Simulation summary

IrMoNi [No. 11], -1% biaxial strain in the (001) plane by PBEsol → mean atomic volume 13.1 Å3/atom
Hf6AlGaP [P-6] by PBEsol → mean atomic volume 18.9 Å3/atom
PtRh2Y3 [No. 123] by PBEsol → mean atomic volume 19.8 Å3/atom
C6H11NSe5 [No. 1] by r2SCAN+D3(BJ) → mean atomic volume 12.7 Å3/atom
AlGaTe2 [No. 129], -1% biaxial strain in the (001) plane by PET-OMat-S (machine-learned potential) → mean atomic volume 25.4 Å3/atom
MgPd2Zr [No. 225] by r2SCAN → mean atomic volume 17.3 Å3/atom
AsSb5 [Cm], -0.8% biaxial strain in the (001) plane by rev-vdW-DF2 → mean atomic volume 30.7 Å3/atom
Ta3PdIr2 [P4/mmm] by PBEsol → mean atomic volume 15.7 Å3/atom
GeRb2Se4Zn [No. 125] by HSE06 → mean atomic volume 29.1 Å3/atom
HfSiO4 [I41/amd] by MACE-MPA-0 (machine-learned potential) → mean atomic volume 11.0 Å3/atom [measured: volume = 10.73 Å³/atom (diffraction)]
Ag7Ir [No. 225], at 6 GPa by PBEsol → mean atomic volume 15.6 Å3/atom
CoPd2Si4Ti2 [No. 164] by r2SCAN+rVV10 → mean atomic volume 15.3 Å3/atom
Ag2InPr [No. 225] by PBEsol (remark: not the ground state) → mean atomic volume 21.6 Å3/atom [measured: volume = 22.13 Å³/atom (diffraction)]
Cd2SnS2Te [P-3m1] by PET-OMAD-S (machine-learned potential) → mean atomic volume 23.3 Å3/atom
BaO9Sr2Ti3 [No. 164], +0.8% biaxial strain in the (0001) plane by PBEsol → mean atomic volume 12.2 Å3/atom
Ta2GaC MAX phase [P63/mmc], at 4 GPa by PET-OMat-S (machine-learned potential) → mean atomic volume 14.2 Å3/atom
Mo2N4Na8O3S [No. 1], at 5 GPa by r2SCAN → mean atomic volume 14.6 Å3/atom
rocksalt MgS by PET-MAD-S 1.6 (machine-learned potential) → mean atomic volume 17.6 Å3/atom [measured: volume = 17.61 Å³/atom (diffraction)]
C12H8N2Te4 [No. 2], at 0.5 GPa by HSE06+D3(BJ) (remark: doubtful: the cell isn't fully relaxed) → mean atomic volume 12.2 Å3/atom
GePtTi [No. 129], +2.25% biaxial strain in the (001) plane by PET-OMAD-S (machine-learned potential) → mean atomic volume 18.6 Å3/atom
B4Ni2Ta [No. 71], at 3 GPa by r2SCAN → mean atomic volume 8.5 Å3/atom
Cu2Ga10MoW3 [No. 123] by PBEsol → mean atomic volume 14.4 Å3/atom
Co2CuNb [No. 139] by PBEsol → mean atomic volume 12.0 Å3/atom
orthorhombic IrSi by PET-OMat-S (machine-learned potential) → mean atomic volume 14.5 Å3/atom [measured: volume = 13.99 Å³/atom (diffraction)]
Ba6MoO12W [No. 148] by HSE06 → mean atomic volume 18.3 Å3/atom
SnIn2Se4 [R3m], R3m order with 10% unlike pairs by rev-vdW-DF2 → mean atomic volume 26.0 Å3/atom
Al5N2PAs2 [R3m], R3m order with 20% unlike pairs by PBEsol → mean atomic volume 16.9 Å3/atom
Ge2Sn3ZnO6 [P4mm] by rVV10 → mean atomic volume 16.9 Å3/atom
HfPdNiAl [P-3m1] by LDA → mean atomic volume 14.9 Å3/atom
Co4GeMn2Si [No. 123] by r2SCAN → mean atomic volume 11.2 Å3/atom
HfIrSi5 [No. 123] by r2SCAN+D3(BJ)+SOC → mean atomic volume 15.2 Å3/atom
Ni3Sn4 [No. 164] by PBEsol → mean atomic volume 18.5 Å3/atom [measured: Ni3Sn4 (C2/m): volume = 17.86 Å³/atom (diffraction)]